Computed values

Y<sub>6</sub>AlGaN<sub>2</sub> (Fm-3m, cubic) by DFT-LDA → average volume per atom 20.3 A^3/atom
Lu<sub>4</sub>SnC<sub>2</sub>Bi (P-6m2, hexagonal) by DFT (PBEsol) → elastic constant C<sub>33</sub> 180.5 GPa, elastic constant C<sub>44</sub> 52.27 GPa, Poisson's ratio (Hill) 0.227, speed of sound (longitudinal, polycrystalline) 3.999 km/s, shear sound speed (polycrystalline) 2.377 km/s, Debye temperature Θ<sub>D</sub> from the average sound velocity 288.0 K
Tl<sub>3</sub>InP<sub>2</sub>As<sub>2</sub> (C2, monoclinic) by HSE06 hybrid DFT (remark: without LO-TO splitting) → highest optical phonon frequency at Γ 311 cm^-1
ScInSSe (R3m, rhombohedral) by PET-OMat-S (machine-learned potential) → lowest ω<sub>opt</sub>(Γ) (< 0 if imaginary) 39.04 cm^-1
BeO (P4<sub>2</sub>/mnm, tetragonal), uniaxially strained by +0.5% along [001] by PBEsol on HSE06 bands + spin-orbit coupling → spherically averaged electron mobility μ<sub>n</sub> (300 K) 431.2 cm2/V·s, longitudinal electron mobility (parallel to stress, 300 K) 485.6 cm2/V·s, average μ<sub>e</sub> perpendicular to the stress direction at room temperature 404.0 cm2/V·s
geikielite (MgTiO<sub>3</sub>) (R-3, rhombohedral), uniaxially strained by -1.5% along [0001] by HSE06+BSE → binding energy of the lowest Q = 0 exciton 0.924 eV, lowest optically allowed excitonic transition energy 4.386 eV, index of refraction n at a wavelength of 589 nm accounting for electron-hole attraction 2.243; vs experiment: unstrained MgTiO3 (geikielite (hexagonal), R-3): refractive index 2.19 (mean index)
CuK₄RbO₂Te (P4/mmm, tetragonal) by r2SCAN meta-GGA (remark: without LO-TO splitting) → highest optical phonon frequency at Γ 633 cm^-1
AgAlSe<sub>2</sub> (P-4m2, tetragonal) by HSE06 hybrid DFT → theoretical band-gap energy 1.83 eV; vs experiment: AgAlSe2 (I-42d): band gap 2.5 eV
TiAg2Sb (P4/mmm), on the lattice of TiCu2Sb by DFT (PBEsol) → DOS within ~0.2 eV of E<sub>F</sub> 0.442 states/eV per atom, ⟨v<sub>F</sub>⟩ 4.568 10⁵ m/s, direction-averaged Drude plasma frequency 4.291 eV, intraband plasma frequency ω<sub>p</sub> (E ∥ ab) 4.625 eV, c-axis unscreened plasma energy 3.531 eV, ρ × λ (directional average) 13.36 10⁻¹⁶ Ω m²
rutile SnO2 (P42/mnm), -3% uniaxial strain along [001] by r2SCAN meta-GGA → average lateral strain 1.067 %
TiAlSi (Cmcm, orthorhombic), cell parameters taken from TiGaSi by HSE12 → theoretical band-gap energy 0.00 eV
V<sub>2</sub>Se<sub>2</sub>BrCl (Pm, monoclinic) by rVV10 → mass density 4.571 g/cm^3, average nearest-neighbour interatomic distance 2.494 angstrom, average nearest-neighbor distance around Br (CN = 3) 2.686 angstrom, average nearest-neighbor distance around Cl (CN = 3) 2.569 angstrom
Au<sub>2</sub>Ga (P6<sub>3</sub>/mmc, hexagonal) by PET-OMat-S (machine-learned potential) → lowest ω<sub>opt</sub>(Γ) (< 0 if imaginary) 48.26 cm^-1
Mg<sub>2</sub>ScCu (P4mm, tetragonal) by r2SCAN+SOC (remark: doubtful) → ⟨v<sub>F</sub>⟩ 6.186 10⁵ m/s
BaAuZn<sub>2</sub>Sn (I4mm, tetragonal) by HSE06 hybrid DFT → DOS within ~0.2 eV of E<sub>F</sub> 0.326 states/eV per atom
MgCd<sub>2</sub>ZnTe<sub>4</sub> (R3m, rhombohedral) by MACE-MPA-0 (machine-learned potential) → Voigt–Reuss–Hill shear modulus 13.26 GPa, Hill-averaged Young's modulus 35.43 GPa, elastic constant C<sub>11</sub> 56.71 GPa, elastic constant C<sub>12</sub> 26.47 GPa, elastic constant C<sub>13</sub> 22.78 GPa, elastic constant C<sub>33</sub> 66.24 GPa
Sn<sub>2</sub>SiS<sub>3</sub>Se<sub>3</sub> (P3m1, trigonal), cell parameters taken from Sn<sub>2</sub>GeS<sub>3</sub>Se<sub>3</sub> by DD-r2SCANH → theoretical band-gap energy 1.49 eV
CoPd3 (P4/mmm), +1% biaxial strain in the (001) plane by r2SCAN meta-GGA (remark: without LO-TO splitting) → highest optical phonon frequency at Γ 237 cm^-1
CaSnO2S (P4mm) by DFT-LDA (remark: doubtful: it includes the strain energy of another functional's geometry) → ΔH<sub>f</sub> -2.15 eV/atom
Pt3Pd3Ge2Si (P-6) by PET-OMAD-S (machine-learned potential) → average volume per atom 14.8 A^3/atom
ordered Sn<sub>0.5</sub>Ge<sub>0.5</sub> (P3m1, trigonal), ε<sub>biax</sub> = -0.75% in the (11-20) plane by r2SCAN meta-GGA → average volume per atom 28.5 A^3/atom
Nb<sub>4</sub>Cr (I4/m, tetragonal) by DFT (PBEsol) → elastic constant C<sub>33</sub> 272.5 GPa, elastic constant C<sub>44</sub> 10.26 GPa, Poisson's ratio (Hill) 0.441, speed of sound (longitudinal, polycrystalline) 5.085 km/s, shear sound speed (polycrystalline) 1.650 km/s, Debye temperature Θ<sub>D</sub> from the average sound velocity 220.6 K
MgCu<sub>2</sub>GeTe<sub>4</sub> (I-42m, tetragonal) by DFT-LDA → average volume per atom 27.2 A^3/atom
CaRhNiSi<sub>2</sub> (I-4m2, tetragonal) by HSEsol → DOS within ~0.2 eV of E<sub>F</sub> 0.407 states/eV per atom